DFT results

Holes in indium oxybromide (space group #59) was studied in HSE06 with spin–orbit coupling, where its absolute Seebeck coefficient S(T = 600 K) at doping level N = 1e+18 cm⁻³ equals 704 uV/K, its absolute Seebeck coefficient S(T = 600 K) at doping level N = 1e+19 cm⁻³ equals 506 uV/K, its absolute Seebeck coefficient S(T = 600 K) at doping level N = 1e+20 cm⁻³ equals 313 uV/K and its absolute Seebeck coefficient S(T = 600 K) at doping level N = 1e+21 cm⁻³ equals 150 uV/K.
NiAl2S4 (space group #74) was studied in r2SCAN and HSE06, where its frequency of the strongest IR mode equals 348 cm^-1, its IR intensity of the most intense mode equals 772 km/mol, its ΣI_IR equals 3961 km/mol and its ω_LO,max equals 490 cm^-1.
Within r2SCAN with spin–orbit coupling, n-type conduction in ordered HgSe0.5S0.5 (space group #122) (remark: The undoped crystal's own electrons and holes change the coefficient by 10 μV/K or more up to 10¹⁸ per cm³ at 300 K, up to 10¹⁹ at 600 K and up to 10¹⁹ at 900 K, and the second set's often at heavier doping and lower temperature too. Those values hang on the gap, and on giving electrons and holes the same relaxation time. r2SCAN can close a real gap. HSE06 gives these bands a gap of 0.01 eV) is found to have an absolute Seebeck coefficient S(T = 900 K) at doping level N = 1e+18 cm⁻³ of -34 uV/K and an absolute Seebeck coefficient S(T = 900 K) at doping level N = 1e+19 cm⁻³ of -54 uV/K.
BaLaCuSe2S (space group #63) was studied in r2SCAN+rVV10, where its √⟨u²⟩ per Cartesian component for Ba at 298 K equals 0.108 Å, its √⟨u²⟩ per Cartesian component for La at 298 K equals 0.088 Å, its √⟨u²⟩ per Cartesian component for Cu at 298 K equals 0.140 Å, its √⟨u²⟩ per Cartesian component for Se at 298 K equals 0.097 Å and its √⟨u²⟩ per Cartesian component for S at 298 K equals 0.092 Å.
Within HSE06 with spin–orbit coupling, electrons in KHCO3 (space group P21/c) is found to have a peak thermoelectric power factor per relaxation time at room temperature of 4.3 ×10¹⁰ W/(m K² s), a peak thermoelectric power factor per relaxation time at 600 K of 9.9 ×10¹⁰ W/(m K² s) and a peak thermoelectric power factor per relaxation time at 900 K of 15 ×10¹⁰ W/(m K² s).
Experimentally, InS (Pnnm) has a volume of 23.29 Å³/atom (diffraction). Within DFT (r2SCAN), indium monosulfide (space group #139) is found to have a cell volume per atom of 22.3 Å3/atom.
Within DFT (r2SCAN), NiAs-type titanium arsenide (space group #194) is found to have a maximum phonon energy of 36 meV.
W (space group Im-3m) was studied in DFT (r2SCAN), where its mean onsite force constant of the tungsten atoms equals 302 N/m.